Ag<sub>3</sub>BiTe<sub>4</sub> (space group I-42m) by PET-OMAD-S (machine-learned potential) => atomic volume 32.9 Å³/atom
O<sub>8</sub>Sn<sub>3</sub>Zn<sub>2</sub> (space group C2/m) by MACE-MPA-0 (machine-learned potential) => atomic volume 12.9 Å³/atom
CSi9 (space group R3m) by HSE06 => atomic volume 18.1 Å³/atom
AcInTe<sub>2</sub> (space group P2<sub>1</sub>/m) by r²SCAN => atomic volume 34.3 Å³/atom
Ge<sub>2</sub>Ni<sub>2</sub>PdV (space group P4mm) by r²SCAN+SOC => atomic volume 13.3 Å³/atom
O<sub>7</sub>TaY<sub>3</sub> (space group Cmcm) by MACE-MPA-0 (machine-learned potential) => atomic volume 13.6 Å³/atom; vs lab value: O7TaY3 (C2221): volume 13.17 Å³/atom (diffraction)
Y2GeSi2 (space group Immm) by GGA-PBEsol => atomic volume 20.0 Å³/atom
CaNiSn (space group P4/nmm) by HSE06 => atomic volume 22.7 Å³/atom
NaCl-type MoN by SCAN+rVV10 => atomic volume 10.0 Å³/atom; vs lab value: MoN (P63mc): volume 10.01 Å³/atom (diffraction)
Li<sub>3</sub>Sr (space group Pm-3m) by LDA => atomic volume 29.1 Å³/atom
In<sub>2</sub>S<sub>4</sub>Te (space group C2/m) by HSE06+D3 => atomic volume 27.4 Å³/atom
SrCr2C2 (space group I4/mmm), +1% biaxial strain in the (001) plane by GGA-PBEsol => atomic volume 14.0 Å³/atom
O<sub>4</sub>Rb<sub>2</sub>SbTl (space group Imm2) by LDA => atomic volume 20.9 Å³/atom
Mo<sub>2</sub>PtRh (space group Cmmm) by PET-OMat-S (machine-learned potential) => atomic volume 15.0 Å³/atom
GeNaSb (space group P6<sub>3</sub>mc) by vdW-DF3-opt2 => atomic volume 27.7 Å³/atom
AuC<sub>4</sub>CuRb<sub>2</sub> (space group Pmmm), under 0.5 GPa pressure by HSE06 => atomic volume 26.1 Å³/atom
Li4In3Ga (space group P4/mmm) by GGA-PBEsol => atomic volume 17.8 Å³/atom
Sn2Si3 (space group R3m) by rev-vdW-DF2 => atomic volume 26.1 Å³/atom
ordered Ga<sub>0.75</sub>Al<sub>0.25</sub>P<sub>0.5</sub>As<sub>0.5</sub> (space group R3m) by LDA => atomic volume 21.0 Å³/atom
KSnFI2 (space group P21/m), -3% biaxial strain in the (001) plane by SevenNet-l3i5+D3(BJ) (machine-learned potential) => atomic volume 31.3 Å³/atom
NiTi<sub>2</sub> (space group I4/mmm), +1.2% biaxial strain parallel to (001) by r²SCAN => atomic volume 14.6 Å³/atom; vs lab value: unstrained NiTi2 (Fd-3m): volume 14.94 Å³/atom (diffraction)
Ba<sub>2</sub>BiO<sub>6</sub>Sc (space group R-3), +1% biaxial strain parallel to (0001) by mBEEF => atomic volume 15.2 Å³/atom
Co2B (space group I4/mcm) by MS1 => atomic volume 8.6 Å³/atom; vs lab value: volume 8.85 Å³/atom (diffraction)
MnZnGe (space group P4/nmm) by HSE06 (remark: not the ground state) => atomic volume 17.1 Å³/atom